Q: What does rVV10 give for monoclinic NbOClBr2 (C2) (-1.6% [100] uniaxial strain)?
A: The strain-induced change in total energy is 0.556 meV/atom and the longitudinal stress in uniaxial tension (+) or compression (−) is -0.456 GPa.

Task: estimate the DFT (r2SCAN) result for orthorhombic ZrGeO4 (Cmmm).
Answer: conduction-band effective mass 0.40 mₑ

Q: What does DFT (r2SCAN) give for monoclinic Cd2Zn4S2TeSe3 (C2)?
A: The mean Cd-site bond distance (CN = 4) is 2.591 Å.

Task: estimate the PBEsol+DMFT result for inverse Heusler Mn2RuSn ((111) biaxial strain, ε = -0.5%).
Answer: largest persistent d-electron local moment in the paramagnet 3.631 μ_B and largest instantaneous d-electron local moment 3.778 μ_B

Task: estimate the optPBE-vdW result for monoclinic Cu2B2STeSe2 (C2).
Answer: G_Hill 44.83 GPa, aggregate Young's modulus Y (VRH) 114.0 GPa, Γ-point frequency of the computational cell's topmost phonon branch 573.0 cm⁻¹, Cu2B2SSe3–Cu2B2STe3 mixing energy (C2 endmembers as reference) 13.03 meV/atom, ν_VRH 0.272 and longitudinal sound speed in the polycrystalline material 5.148 km/s

Q: What does DFT-PBEsol give for NbRu2CN2 (Amm2)?
A: The lowest Γ-point phonon frequency excluding acoustic modes (imaginary reported as negative) is -328.2 cm⁻¹.

Task: estimate the DD-RSH-CAM result for cubic LuNbO4 (lutetium niobium oxide) (F-43m).
Answer: calculated lowest direct bandgap 9.020 eV

Q: What does HSE06+D3(BJ) give for rhombohedral Ag2ZrCl6 (silver zirconium chloride) (R-3) (under biaxial strain of +2% in the (0001) plane, other dimensions fixed)?
A: The calculated lowest direct bandgap is 4.244 eV, the strain-induced change in total energy is 2.946 meV/atom and the average in-plane normal stress (+ tensile, − compressive) is 0.927 GPa.

Q: What does hybrid DFT (HSE06) give for orthorhombic MgBeSe2 (magnesium beryllium selenide) (Pmc21)?
A: The calculated electronic band gap is 3.87 eV.

Task: estimate the optB86b-vdW result for Pb2HfTiO6 (Imm2).
Answer: hole effective mass (harmonic mean over directions) 1.190 mₑ

Q: What does PET-OMAD-S+D3(BJ) (machine-learned potential) give for tetragonal CuGaBr4 (copper gallium bromide) (I-4)?
A: The incompressibility is 19 GPa.

Q: What does DFT (LDA) give for trigonal CaYZn2Ge2 (calcium yttrium zinc germanide) (P-3m1)?
A: The electronic density of states near the Fermi level (within about 0.2 eV) is 0.384 states/eV per atom.

Q: What does DFT-PBEsol give for trigonal MgSn2Se3 (magnesium tin selenide) (P-3m1)?
A: The formation energy from the elements is -0.67 eV/atom.

Task: estimate the HSEsol result for Hf2Zr2C (P-3m1).
Answer: cell volume per atom 18.8 A^3/atom

Task: estimate the r²SCAN+D3(BJ)-ATM result for RaTiO3 (Pm-3m) (on the lattice of RaHfO3) (remark: without LO-TO splitting).
Answer: highest phonon wavenumber at q = 0 (without LO–TO splitting) 414 cm⁻¹

Task: estimate the r²SCAN+SOC result for tetragonal intermetallic YLaRu2Sn2 (P4mm) (keeping the CaLaRu2Sn2 lattice).
Answer: calculated electronic band gap 0.00 eV

Task: estimate the DFT (r2SCAN) result for triclinic SiGeO4 (P1).
Answer: cell parameter a 4.901 Å, lattice parameter b 7.393 Å, unit cell dimension c 7.434 Å, theoretical density 3.509 g cm⁻³, average distance from each atom to its closest neighbor 1.652 Å and smallest first-neighbour distance of germanium 1.729 Å

Task: estimate the DFT-PBEsol result for rhombohedral Zn2SSe (R3m) ((0001) biaxial strain, ε = +1%).
Answer: cell volume per atom 21.0 A^3/atom

Q: What does MACE-MPA-0 (machine-learned potential) give for InAl3N3As (R3m) (+0.75% biaxial strain in the (0001) plane)?
A: The cell volume per atom is 14.5 A^3/atom.

Task: estimate the DFT-PBEsol result for cubic CaZrF6 (under biaxial strain of +2.4% in the (001) plane, other dimensions fixed).
Answer: lowest Γ-point phonon frequency excluding acoustic modes (imaginary reported as negative) 60.79 cm⁻¹, ε_∞ (isotropic average) 1.957, isotropically averaged refractive index n(λ → ∞) 1.399 and birefringence Δn (n_e − n_o) 0.000

Q: What does r²SCAN+SOC give for tetragonal YTiS (yttrium titanium sulfide) (P4/nmm)?
A: The electronic density of states near the Fermi level (within about 0.2 eV) is 0.428 states/eV per atom, the largest local spin magnetic moment μ_spin is 0.705 μ_B and the magnitude of the largest atomic orbital magnetic moment is 0.014 μ_B.

Task: estimate the r²SCAN+rVV10 result for monoclinic Ba4AsI5 (C2/m).
Answer: calculated electronic band gap 1.94 eV

Task: estimate the PET-OMat-S (machine-learned potential) result for rhombohedral MgZn4Se3Te2 (R3m).
Answer: cell volume per atom 26.8 A^3/atom

Q: What does BEEF-vdW give for K2BaMo2O8 (R-3m) (remark: doubtful)?
A: The hole effective mass (harmonic mean over directions) is 4.489 mₑ.

Task: estimate the DFT-PBEsol result for hexagonal intermetallic ZrAgAl (P-6m2).
Answer: formation energy from the elements -0.34 eV/atom

Task: estimate the DFT-PBEsol result for trigonal intermetallic Ca3Cd2 (P-3m1) (keeping the Ca3Ag2 lattice).
Answer: electronic density of states near the Fermi level (within about 0.2 eV) 0.703 states/eV per atom, polarization-averaged intraband plasma energy 2.391 eV, in-plane Drude plasma frequency 2.141 eV, Drude ħω_p (c-axis component) 2.826 eV, (ρλ)_avg over directions 32.62 10⁻¹⁶ Ω m² and ρ_0λ within the basal plane 37.80 10⁻¹⁶ Ω m²

Task: estimate the DFT-PBEsol result for rhombohedral BiFeO3 (R3c) (+2% biaxial strain in the (10-10) plane) (remark: without LO-TO splitting).
Answer: highest phonon wavenumber at q = 0 (without LO–TO splitting) 557 cm⁻¹
In experiments on unstrained BiFeO3 (R3c), the highest zone-centre phonon is 598.84 cm⁻¹ (E mode, highest Raman-active mode).

Task: estimate the hybrid DFT (HSE06) result for wulfenite (PbMoO4) (I41/a) (at 6 GPa).
Answer: calculated electronic band gap 3.28 eV

Q: What does hybrid DFT (HSE06) give for RbO2Cl (Cmcm) (+1.8% shear strain between [001] and [100])?
A: The calculated lowest direct bandgap is 4.795 eV.

Q: What does DFT-PBEsol give for rhombohedral Ga4AlBN6 (R3) (under 2 GPa pressure)?
A: The lowest Γ-point phonon frequency excluding acoustic modes (imaginary reported as negative) is 160.3 cm⁻¹.

Task: estimate the PBEsol+D3(BJ) result for orthorhombic AgAlTe2 (silver aluminum telluride) (Pmn21).
Answer: calculated electronic band gap 0.00 eV
When AgAlTe2 (I-42d) is measured, the band gap is 2.27 eV (300 K, room-temperature measurement quoted from Tell et al.).

Q: What does CHGNet 0.3.0 (machine-learned potential) give for L12 TiPd3 (+3% [111] uniaxial strain)?
A: The lowest Γ-point phonon frequency excluding acoustic modes (imaginary reported as negative) is 42.20 cm⁻¹.